Computed values

Formula; Space group; System; experiment; Method; Result
CdI2-type GeI2; P-3m1; -; GeI2 (P-6m2): volume 32.94 Å³/atom (diffraction); r2SCAN+D4; volume per atom 36.2 Å³/atom
MnCl3 (manganese trichloride); R-3m, rhombohedral; -; -; r2SCAN+rVV10; "maximum magnetic moment on an individual atom 3.93 μB; Js 0.26 T; unsigned degree of spin polarisation at EF 100 %; magnetic energy difference ΔE = E_other − EFM (lowest-energy other order) -9 meV per magnetic atom"
MoS2Cl3; Immm, orthorhombic; -; -; PBE; ΔHf -0.66 eV per atom
Hf5CoIn3; P63/mcm, hexagonal; -; -; r2SCAN; computed band-gap energy 0.00 eV
RbCoF4; P21/c; transition: Néel; -; r2SCAN linear response, Monte Carlo; Néel temperature from linear-response theory 210 K
shandite Rh3Tl2S2; -; -; -; r2SCAN; "density ρ 9.87 g cm⁻³; energy above the convex hull of competing phases -53 meV atom⁻¹; cohesive energy of the solid 4.18 eV per atom; DOS at the Fermi level 0.58 per eV per atom"
Ba2TiVO6; Fm-3m, cubic; -; -; r2SCAN; magnetic moment per atom 0.10 μB/atom
TeF4 (tellurium(IV) fluoride); P212121, orthorhombic; -; density 4.22 g/cm³ (orthorhombic, single crystal, pycnometry); r2SCAN+rVV10; "density ρ 4.32 g cm⁻³; energy above the convex hull of competing phases 31 meV atom⁻¹; cohesive energy of the solid 3.45 eV per atom"